PET-MAD-S 1.6 (machine-learned potential) gives ilmenite-type ZnGeO3 (-1.5% isotropic strain within the (11-20) plane) a volume of 9.7 Å³/atom. hybrid DFT (HSE06) predicts that Na3NiO2 (space group P42/mnm) (spins ferromagnetic) (remark: doubtful) has a calculated band gap of 2.76 eV. DFT (r2SCAN) gives Fe5Pt4Mn (space group No. 123) a density of states within about 0.2 eV of the Fermi level of 0.555 states/eV per atom, a spin polarisation near the Fermi level of -41.70 % and a largest spin moment on one atom of 3.390 μB. WC gives B2 CoSi (uniaxially strained by -1.6% along [001]) a density of states within about 0.2 eV of the Fermi level of 0.852 states/eV per atom, a mean Fermi velocity of 2.548 10⁵ m/s, a spin polarisation near the Fermi level of -51.91 % and a largest spin moment on one atom of 0.478 μB. mBEEF gives Al3B4P5As2 (space group No. 44) a volume of 15.6 Å³/atom. DFT (r2SCAN) gives hcp Cu (+4.5% isotropic strain within the (0001) plane) a density of states within about 0.2 eV of the Fermi level of 0.302 states/eV per atom, a mean Fermi velocity of 10.11 10⁵ m/s, an energy relative to the unstrained cell of 36.51 meV/atom and a mean in-plane stress, positive in tension of 10.41 GPa. MACE-MPA-0 (machine-learned potential) predicts that MnFe2Ni (space group No. 123) (-1.6% isotropic strain within the (001) plane) has an energy relative to the unstrained cell of 5.343 meV/atom and a mean in-plane stress, positive in tension of -4.899 GPa. BEEF-vdW predicts that KMnOSe (space group No. 129) (remark: not the ground state) has a volume of 23.0 Å³/atom. WC gives WCoCu4 (space group F-43m) a magnetic moment of 0.12 μB/atom. DFT (r2SCAN) gives Mg3As2O8 (space group No. 64) (remark: doubtful) a hole mass (harmonic mean over directions) of 3.245 m_e. rVV10 predicts that TiReS3Se (space group No. 160) has a magnetic moment of 0.09 μB/atom. DFT (PBEsol) gives Al7As4Sb3 (space group No. 146) (uniaxially strained by +2.4% along [0001]) a volume of 25.8 Å³/atom. DFT (r2SCAN) gives Sn3CdO4 (space group No. 166) a formation energy of -0.88 eV/atom. MACE-MPA-0 (machine-learned potential) predicts that Hf5Zn (space group No. 123) has a bulk modulus of 113 GPa. r²SCAN+D4 predicts that C4OS5 (space group No. 7) (P = 4 GPa) has a volume of 15.1 Å³/atom. As measured, C4OS5 (Pc) at ambient pressure has a volume of 18.66 Å³/atom (294 K, diffraction). DFT (PBEsol) gives EuCuSF (space group No. 129) (uniaxially strained by -1% along [001]) a magnetic moment of 1.75 μB/atom. hybrid DFT (HSE06) gives LaSb (space group No. 123) (remark: doubtful: it relaxed to a cell whose proportions differ from the given one's by over 8%) a density of states within about 0.2 eV of the Fermi level of 0.344 states/eV per atom and a mean Fermi velocity of 5.237 10⁵ m/s. HSE06+D3(BJ) predicts that C14H14N4O6 (space group P-1) has a calculated smallest direct gap of 3.492 eV. MACE-MPA-0 (machine-learned potential) gives Cu2SiTe3 (space group No. 44) a bulk modulus of 49 GPa. r²SCAN+SOC predicts that Y5Ti3N8 (space group R-3m) (on the lattice of Y5Zr3N8) has a density of states within about 0.4 eV of the Fermi level of 0.323 states/eV per atom. DFT (r2SCAN) gives Ti3Fe4In (space group No. 123) a formation energy of -0.06 eV/atom. DFT (PBEsol) gives Ni5Te8 (space group No. 12) a mean distance from the Ni site to its first shell of neighbours of 2.736 Å. DFT (r2SCAN) gives CrPt3 (space group No. 194) (parallel spins) a largest spin moment on one atom of 3.240 μB. Experiment gives CrPt3 (Pm-3m) an ordered moment of 2.22 μB (for Cr, 300 K, ordered alloy). DFT (PBEsol) gives Nb3C2 (space group No. 127) a calculated band gap of 0.00 eV. MACE-MPA-0 (machine-learned potential) gives Pb4TaNbO9 (space group No. 158) a volume of 17.0 Å³/atom. r²SCAN50 gives ordered In0.125Ga0.875Te0.375Se0.625 (space group No. 156) (+3% isotropic strain within the (0001) plane) a calculated band gap of 2.67 eV. DFT (LDA) gives Y3C2 (space group R-3m) (on the lattice of Y3O2) a calculated band gap of 0.00 eV. SevenNet-l3i5 (machine-learned potential) gives Ti3Cu4 (space group No. 139) a volume of 14.0 Å³/atom. Experimentally, it has a volume of 13.86 Å³/atom (diffraction). PET-OMat-S (machine-learned potential) predicts that MnBPb (space group No. 11) has a shear modulus (Hill average) of 16.71 GPa, a Young's modulus (Hill average) of 45.05 GPa, a Poisson's ratio (Hill average) of 0.348, a longitudinal speed of sound in a polycrystal of 2.825 km/s, a transverse speed of sound in a polycrystal of 1.364 km/s and an elastic Debye temperature of 178.2 K. DFT (PBEsol) gives Pt2AuCu2Pd3 (space group No. 12) (uniaxially strained by +1.2% along [010]) a density of states within about 0.2 eV of the Fermi level of 0.848 states/eV per atom, an energy relative to the unstrained cell of 0.673 meV/atom and a uniaxial stress, positive in tension of 1.492 GPa. DFT (PBEsol) gives Ba4BiO6 (space group No. 167) (-1.2% isotropic strain within the (10-10) plane) a density of states within about 0.4 eV of the Fermi level of 0.235 states/eV per atom, an energy relative to the unstrained cell of 2.375 meV/atom and a mean in-plane stress, positive in tension of -1.757 GPa. DFT (r2SCAN) predicts that ordered Ta0.5Nb0.5Pd3 (space group No. 187) (-1% isotropic strain within the (11-20) plane) has a volume of 15.1 Å³/atom.